rock-salt KF by DFT-PBEsol (remark: doubtful) → calculated band gap 6.18 eV [measured: band gap 10.7 eV (rocksalt)]
antifluorite Na2Se by DFT (LDA) → calculated band gap 2.05 eV
B2 PdCu in Pm-3m, at 10 GPa by DFT-PBE → calculated band gap 0.00 eV [measured: PdCu (Pm-3m) at ambient pressure: band gap 0 eV (metallic, no gap)]
zinc-blende BP, shear strain of +1.12% between the [110] and [001] directions by revPBE → calculated band gap 1.18 eV [measured: unstrained BP (F-43m): band gap 2.0 eV (298 K)]
LaPd2Pb in P4/mmm by rSCAN → calculated band gap 0.00 eV
Mg2CaN2 in P-3m1 by revPBE+SOC → calculated band gap 2.23 eV [measured: band gap 3.2 eV (trigonal P-3m1, powder, 300 K, diffuse reflectance)]
alpha-Li2O by PBE+D3 → calculated band gap 5.10 eV [measured: band gap 8.0 eV (single crystal)]
rock-salt SrS in Fm-3m by DFT-r2SCAN → calculated band gap 2.95 eV [measured: band gap 4.3 eV (face-centred cubic)]
rutile GeO2 in P4_2/mnm, (001) biaxial strain, ε = +0.5% by DFT-r2SCAN → calculated band gap 2.23 eV [measured: unstrained GeO2 (rutile, P42/mnm): optical gap 5.35 eV (direct-allowed transition)]
Al3As2Sb in I-4m2 by PBE0 → calculated band gap 2.45 eV
diamond cubic Si in Fd-3m, at 3 GPa by DFT-HSE06 → calculated band gap 1.12 eV [measured: Si (Fd-3m) at ambient pressure: band gap 1.17 eV (indirect)]
NaKTe in P4/nmm by r2SCAN+D3(BJ) → calculated band gap 2.71 eV
tetragonal BaO2 by WC → calculated band gap 2.12 eV
ZnO in F-43m, (111) biaxial strain, ε = +1% by HSE06@PBE → calculated band gap 2.41 eV [measured: unstrained ZnO (zinc blende, F-43m): band gap 3.27 eV]
Cd2LiP2 in I4/mmm, at the lattice parameters of LiCu2P2 by DFT-PBEsol → calculated band gap 0.00 eV
B11 AuTi by DFT-PBE → calculated band gap 0.00 eV